First-principles data

GW (G0W0@PBEsol) predicts that BN [P6_3/mmc] (biaxial ε∥ = +2.4%, (0001) plane) has a calculated lowest direct bandgap of 5.014 eV. Measurements on BN (hexagonal (layered), P63/mmc) find a smallest direct gap of 6.42 eV (film, 300 K, photocurrent excitation spectroscopy).
r²SCAN+rVV10+SOC predicts that PbMgSeTe [R3m] has a calculated lowest direct bandgap of 1.631 eV.
LDA predicts that SrPbZr2O6 [Pmm2] (on the lattice of CaPbZr2O6) has a calculated lowest direct bandgap of 3.559 eV.
HSE06@PBE gives SrPbHf2O6 [P4/mmm] a calculated lowest direct bandgap of 4.634 eV.
GLLB-SC gives 3C-SiC (biaxial ε∥ = -1.5%, (111) plane) a calculated lowest direct bandgap of 5.474 eV. In experiments on unstrained SiC (cubic, F-43m), the smallest direct gap is 6.0 eV (300 K).
PBE+D3(BJ) gives In2Ga2Se3Te [P3m1] (+1.5% equibiaxial strain in (0001), other strain components zero) (remark: doubtful: the gap is so narrow that the bands may be crossed or inverted) a calculated lowest direct bandgap of 0.073 eV.
HSE06@PBE gives HfZrO4 [P-4m2] (+1.5% shear strain between [001] and [110]) a calculated lowest direct bandgap of 6.407 eV.
HSE06 predicts that AuAlAsBr [R3m] has a calculated lowest direct bandgap of 1.775 eV.